Computed values

Q: What does DFT-r2SCAN give for tetragonal GaBP₂ [P4̄m2] (P = 1.5 GPa) (remark: without LO-TO splitting)?
A: The ω_max(Γ) is 690 cm⁻¹.

Q: What does PET-OMAD-S (machine-learned potential) give for monoclinic GaSb₄As₅ [Cm] (remark: without LO-TO splitting)?
A: The ω_max(Γ) is 255 cm⁻¹.

Q: What does DFT-PBEsol give for orthorhombic InScYN₃ [Imm2] (+1.8% [001]/[100] shear strain) (remark: without LO-TO splitting)?
A: The ω_max(Γ) is 536 cm⁻¹.

Task: estimate the PET-OMat-S (machine-learned potential) result for ZrCr3B2 [P6/mmm] (remark: without LO-TO splitting).
Answer: ω_max(Γ) 722 cm⁻¹

Q: What does DFT-PBEsol give for cubic cobalt monogermanide (CoGe) [Pm3̄m] (remark: without LO-TO splitting)?
A: The ω_max(Γ) is 180 cm⁻¹.

Task: estimate the SevenNet-l3i5 (machine-learned potential) result for tetragonal ZrTiC₂ [P4/nmm] (remark: without LO-TO splitting).
Answer: ω_max(Γ) 655 cm⁻¹

Q: What does PW91 give for rhombohedral zinc germanium nitride (ZnGeN₂) [R3m] (remark: without LO-TO splitting)?
A: The ω_max(Γ) is 746 cm⁻¹.
Measurements on ZnGeN2 (Pna21) find a highest zone-centre phonon of 785.9 cm⁻¹ (single crystal, polarized micro-Raman).

Q: What does DFT-PBE give for rhombohedral Hg₂SeTe [R3m] (constrained to the Cd₂SeTe lattice) (remark: without LO-TO splitting)?
A: The ω_max(Γ) is 154 cm⁻¹.